Computed values

compound & symmetry & case & method & remark & result & measured \\
\hline
Nb2WSi3C6 & P3m1, no. 156 & neutral niobium-on-tungsten antisite defect, 48-atom simulation cell, with respect to the elemental phases & r2SCAN meta-GGA & - & formation energy -1.20 eV & - \\
L12 Ni3Fe & - & copper-on-nickel substitution, substituted fraction x = 1/24 & DFT (PBEsol) & - & lattice constant a 3.491 Å; ⟨d⟩ from the doped site to its 12 NNs 2.481 Å; relative variation of the volume per atom 0.294 % & - \\
Rh3Sn & Fmmm, no. 69 & - & HSE12 & - & Debye temperature derived from elastic moduli 360.1 K & - \\
Pd3Te4 & Fd-3m & - & vdW-DF3-opt1 & - & DOS near E_F (about ±0.4 eV) 0.581 states/eV per atom & - \\
Ag4CuIn(110) slab & P4/mmm, no. 123 & 8.4 Å slab & r2SCAN meta-GGA & - & mean nearest-neighbour distance 2.746 Å; slab thickness between the outermost nuclei 7.451 Å; minimum interatomic distance 2.570 Å & - \\
MgZrN2 & I41/amd & (101) surface, 4.0 Å film & r2SCAN meta-GGA & - & mean nearest-neighbour distance 2.086 Å; slab thickness between the outermost nuclei 2.954 Å; minimum interatomic distance 2.066 Å & - \\
Ru5Ni3 & P-6m2, no. 187 & - & GAM & - & theoretical band gap 0.00 eV & - \\
Ba2Mn2As2O & C2/m, no. 12 & sulfur-on-oxygen substitution, substituted fraction x = 1/4 & r2SCAN meta-GGA & - & theoretical width of the largest electronic gap close to E_F 1.156 eV; theoretical electronic gap between occupied and empty levels 1.156 eV & - \\
TaMnFeSn & F-43m, no. 216 & - & r2SCAN+rVV10 & - & orientationally averaged effective hole mass (harmonic average) 0.518 m_e & - \\
Mn4ZrTiSe8 & P-1 & - & MS-PBEl & - & theoretical band gap 0.00 eV & - \\
GeSi2 & P21/m, no. 11 & neutral silicon-on-germanium antisite defect (next to 4 Si), cell size N_atoms = 48 & DFT (PBEsol) & - & theoretical width of the largest electronic gap close to E_F 0.380 eV; theoretical electronic gap between occupied and empty levels 0.380 eV & - \\
MgRu2Ge2(100) slab & I4/mmm, no. 139 & 4.2 Å slab & DFT (PBEsol) & doubtful & DOS near E_F (about ±0.2 eV) 1.132 states/eV per atom & - \\
V4InC2Sb(11-20) slab & P-6m2, no. 187 & 4.6 Å slab & PBEsol+DMFT & - & largest persistent d-electron local moment in the paramagnet 0.306 Bohr magnetons; max. d-shell μ_inst 1.857 Bohr magnetons; quasiparticle mass renormalisation 1.238 & - \\
IrRh3 & Pm-3m & - & mBEEF & doubtful: it includes the strain energy of another functional's geometry & heat of formation 0.01 eV/atom & - \\
MoNiP & P-62m, no. 189 & - & r2SCAN meta-GGA & - & mean atomic volume 12.1 Å3/atom & volume = 12.24 Å³/atom (diffraction) \\
Nb4Mo5 & P-3m1 & - & optPBE-vdW & - & DOS near E_F (about ±0.4 eV) 0.578 states/eV per atom & - \\
MgPb4Se5(100) slab & C2/m, no. 12 & 18.3 Å slab & HSE06 hybrid DFT & - & theoretical lowest direct bandgap 1.544 eV & - \\
Bi2SO6 & C2/c & (001) surface, 11.7 Å film & HSE06 hybrid DFT & - & theoretical lowest direct bandgap 4.553 eV & - \\
CdAl4P4Se & R3m, no. 160 & - & B3LYP & - & theoretical width of the largest electronic gap close to E_F 2.927 eV; theoretical electronic gap between occupied and empty levels 2.927 eV & - \\
Sc2MnTeO8 & Cmmm, no. 65 & - & mBJ & - & highest spin moment of any atom 2.567 Bohr magnetons & - \\
Y3IrAl3SnGe & P3 & neutral Ge-on-Al antisite, 27-atom cell, from the pure elements & r2SCAN+D3(BJ) & doubtful: it includes the strain energy of another functional's geometry & formation energy 0.84 eV & - \\
CoNi3Ag2Al6 & I4mm, no. 107 & - & MACE-MPA-0 (machine-learned potential) & - & bulk modulus K 130 GPa & - \\
RuNi3Cu2 & P3m1, no. 156 & - & r2SCAN meta-GGA & doubtful & frequency of the lowest Γ-point optical mode (negative values denote imaginary frequencies) 67.13 1/cm & - \\
cubic Sc2O3 & Ia-3 & Ca substituting for Sc (site 1 of 2), 1 in 16 & r2SCAN meta-GGA & - & substitution energy E_sub 4.49 eV & - \\